Simulation summary

According to PET-OMAD-S (machine-learned potential), a W-on-Pt substitution (W_{Pt}) in A15 PtTi3 (substituted fraction x = 1/8) has a substitution energy of 2.8 eV.
According to r²SCAN, an In-on-Bi substitution (In_{Bi}) in BiNiTe (#156) (substituted fraction x = 1/9) has a density of states within about 0.4 eV of the Fermi level of 0.431 states/eV per atom.
According to HSEsol, a vanadium-on-Ti substitution in a sheet of Ti2HfTe6 (substituted fraction x = 1/8) (remark: doubtful: the moment doesn't fit the electron count, so bands are partly filled on this k-mesh) has a calculated gap between filled and empty levels of 0.000 eV, a net spin moment of the cell of 2.811 μB and a largest spin moment on one atom of 2.491 μB.
Experiment gives CuScO2 (R-3m) an optical gap of 3.88 eV (3-layer polytype, powder, UV-vis absorption spectra). At the HSE level, delafossite CuScO2 (#166) shows a calculated widest gap near the Fermi level of 3.598 eV and a calculated gap between filled and empty levels of 3.598 eV.
According to HSE, a neutral As vacancy (site 3 of 4) in In2GaAs2Sb (P1) (36-atom cell) has a calculated gap between filled and empty levels of 0.000 eV.
At the GGA-PBEsol level, GaNb6Ti2B7 (#8) (distant dopant pair) shows a density of states within about 0.4 eV of the Fermi level of 0.308 states/eV per atom and an interaction energy of the pair (negative for attraction) of 0.042 eV.
At the r²SCAN level, a (311)-oriented surface of L12 Cu3Au (#221) (d_slab = 6.7 Å) shows a density of states within about 0.2 eV of the Fermi level of 0.273 states/eV per atom.
At the SevenNet-l3i5+D3(BJ) (machine-learned potential) level, Zr2Lu2O7 (#12) shows a volume of 16 Å³/atom.
According to r²SCAN, Au substituting for Nb (5-fold site) in Ba2Nb5O9 (P4/mmm) (1 in 10) has a lattice constant a of 4.246 Å, a lattice constant c of 12.19 Å and a change in volume per atom of 2.743 %.
At the HSE level, a (110) film of YMnAu4 (about 8 Å thick, with Cu for the outermost Au) (remark: doubtful) shows a density of states within about 0.2 eV of the Fermi level of 0.454 states/eV per atom and a spin polarisation near the Fermi level of -13.11 %.
According to r²SCAN, Hg4Zn3STe6 (#8) has a calculated band gap of 0.2 eV.
At the TASK level, a (001)-oriented surface of ZnCsI3 (#12) (d_slab = 12.3 Å) shows an electron affinity of 1.3 eV.
According to PET-OMAD-S (machine-learned potential), Ti10PdPt (C2/m) has a volume of 16 Å³/atom.
At the HSE level, a neutral vacant Pb site (Va_{Pb}) in ZrPbSc2O6 (#31) (relative to the pure elements, supercell of 40 atoms) shows a defect formation energy of 3.2 eV.
At the r2SCAN+D3(BJ) level, S substituting for Br (site 3 of 3) in Sc2H2ClBr3 (P3m1) (1 in 12) shows a lattice constant a of 3.559 Å, a lattice constant c of 13.43 Å, a mean distance from the doped site to its 6 nearest neighbours of 2.553 Å and a change in volume per atom of -1.034 %.
At the MS-PBEl level, a (100)-oriented surface of VZr2N2 (#12) (d_slab = 9.0 Å) shows a density of states within about 0.2 eV of the Fermi level of 0.376 states/eV per atom and a spin polarisation near the Fermi level of 11.61 %.
According to HSEsol, a (100)-oriented surface of GaAgLa6 (#139) (d_slab = 10.6 Å) (remark: doubtful: it includes the strain energy of another functional's geometry) has a surface energy of 0.8 J/m2.
According to BLYP, a neutral vacant Se site (Va_{Se}) (next to 1 Al) in a sheet of AlInSe3 (cell size N_atoms = 45) (remark: doubtful) has an electron affinity of 4.4 eV.
At the r2SCAN+D3(BJ) level, a neutral O vacancy in BiNbO4 (I41/a) (24-atom cell, from the pure elements) shows a defect formation energy of 5.2 eV.
At the PET-OMat-S (machine-learned potential) level, a (110)-oriented surface of Ti6C5 (#12) (d_slab = 8.7 Å) shows a surface energy of 2.5 J/m2.
At the GGA-PBEsol level, a (001)-oriented surface of Sn2CuBa (#63) (d_slab = 6.9 Å) shows a surface energy of 0.8 J/m2.
According to r²SCAN, BeK2Rb2As2 (#166) (remark: doubtful) has a hole mass (harmonic mean over directions) of 1.857 m_e.
At the rMS-RPBEl level, a Ba-on-La substitution (Ba_{La}) in CuIr2La2 (#12) (substituted fraction x = 1/12) (remark: doubtful: it includes the strain energy of another functional's geometry) shows a substitution energy of 1.6 eV.
According to r²SCAN, a (10-10)-oriented surface of AsTe2 (#164) (d_slab = 14.3 Å) has a work function of 4.6 eV.